DFT results

tetragonal SnNbSc (space group P4/nmm, #129), in the ScNbGe lattice by LDA => electronic density of states near the Fermi level (within about 0.2 eV) 0.969 states/eV per atom
L12 MnPt3 (space group Pm-3m) by r²SCAN+rVV10 => electronic density of states near the Fermi level (within about 0.2 eV) 0.682 states/eV per atom, average v_F 4.699 10⁵ m/s, spin polarization near the Fermi level 22.51 %, largest atomic spin magnetic moment 4.101 Bohr magnetons [measured: ordered moment = 3.6 μB (for Mn, 77 K, neutron diffraction with magnetization)]
hexagonal Cu6MoTi2 (space group P6/mmm, #191) by r2SCAN => electronic density of states near the Fermi level (within about 0.2 eV) 0.391 states/eV per atom
orthorhombic Pb4Ge3Si3 (space group Imm2, #44), in the Sn4Ge3Si3 lattice by r2SCAN => electronic density of states near the Fermi level (within about 0.2 eV) 0.128 states/eV per atom
orthorhombic Al4Ga3InLa2 (space group Amm2, #38), ε_[001] = -0.8%, uniaxial by HSE12s => electronic density of states near the Fermi level (within about 0.2 eV) 0.454 states/eV per atom, total energy per atom referenced to zero strain 0.376 meV per atom, applied uniaxial stress (σ > 0 for tension) -0.639 GPa
trigonal ZrGe5O3 (space group P31m, #157) by PBEsol+SOC => electronic density of states near the Fermi level (within about 0.2 eV) 0.487 states/eV per atom
YAg2Al3 (space group P6/mmm) by r2SCAN => electronic density of states near the Fermi level (within about 0.2 eV) 0.237 states/eV per atom
tetragonal Ru4GeSi (space group P4/mmm, #123) by r²SCAN+SOC => electronic density of states near the Fermi level (within about 0.2 eV) 1.195 states/eV per atom
orthorhombic W4VTa3 (space group Cmmm, #65) by LDA => electronic density of states near the Fermi level (within about 0.2 eV) 0.793 states/eV per atom
orthorhombic Al2In3NAs4 (space group Imm2, #44) by r2SCAN => electronic density of states near the Fermi level (within about 0.2 eV) 0.017 states/eV per atom
CoCuSn8 (space group C222) by LDA => electronic density of states near the Fermi level (within about 0.2 eV) 0.400 states/eV per atom
tetragonal Ir2TiCa (space group P4/mmm, #123) by LDA => electronic density of states near the Fermi level (within about 0.2 eV) 0.379 states/eV per atom
tetragonal CoTa2 (space group I4/mcm, #140), biaxial ε_∥ = +2%, (110) plane by r²SCAN+SOC (remark: doubtful: the average over energy may be far from the value at the Fermi level itself, and can even change the other way) => electronic density of states near the Fermi level (within about 0.2 eV) 0.857 states/eV per atom
orthorhombic CuRhRuTa (space group Pmmm, #47) by r2SCAN => electronic density of states near the Fermi level (within about 0.2 eV) 0.886 states/eV per atom, average v_F 2.814 10⁵ m/s, intraband plasma frequency ω_p (isotropic average) 4.418 eV, direction-averaged resistivity scaling figure of merit (ρ_0λ) 9.530 10⁻¹⁶ Ω m²
MgScCu4 (space group F-43m), on the lattice of MgYCu4 by r2SCAN => electronic density of states near the Fermi level (within about 0.2 eV) 0.498 states/eV per atom, intraband plasma frequency ω_p (isotropic average) 4.774 eV, direction-averaged resistivity scaling figure of merit (ρ_0λ) 12.29 10⁻¹⁶ Ω m²
trigonal BAl3N2P2 (space group P3m1, #156) by r²SCAN+SOC => electronic density of states near the Fermi level (within about 0.2 eV) 0.092 states/eV per atom
tetragonal NiCo3Fe2 (space group P4mm, #99) by BLYP => electronic density of states near the Fermi level (within about 0.2 eV) 1.002 states/eV per atom, spin polarization near the Fermi level -61.03 %, largest atomic spin magnetic moment 2.458 Bohr magnetons
cubic MnPt (space group Pm-3m, #221) by r²SCAN+SOC (remark: not the ground state) => electronic density of states near the Fermi level (within about 0.2 eV) 0.392 states/eV per atom, largest atomic spin magnetic moment 4.102 Bohr magnetons, largest single-atom μ_orb (magnitude) 0.066 Bohr magnetons [measured: MnPt (tetragonal, P4/mmm): ordered moment = 4.3 μB (for Mn, 290 K)]
trigonal Pt2Ir (space group P-3m1, #164) by r²SCAN-L => electronic density of states near the Fermi level (within about 0.2 eV) 1.587 states/eV per atom, average v_F 3.744 10⁵ m/s
cubic Ir2Na (space group Fd-3m, #227), in the NaPt2 lattice by PBEsol => electronic density of states near the Fermi level (within about 0.2 eV) 1.881 states/eV per atom, intraband plasma frequency ω_p (isotropic average) 3.750 eV, direction-averaged resistivity scaling figure of merit (ρ_0λ) 11.55 10⁻¹⁶ Ω m²
trigonal TiZr2Te6 (space group P-3m1, #164) by BEEF-vdW => electronic density of states near the Fermi level (within about 0.2 eV) 0.411 states/eV per atom
ZnSn (space group P-6m2) by HSE06 => electronic density of states near the Fermi level (within about 0.2 eV) 0.365 states/eV per atom, average v_F 15.18 10⁵ m/s
tetragonal PdRuSc2 (space group P4/mmm, #123) by r²SCAN+SOC => electronic density of states near the Fermi level (within about 0.2 eV) 0.274 states/eV per atom
TiPt4Al (space group Cmmm) by r2SCAN => electronic density of states near the Fermi level (within about 0.2 eV) 0.408 states/eV per atom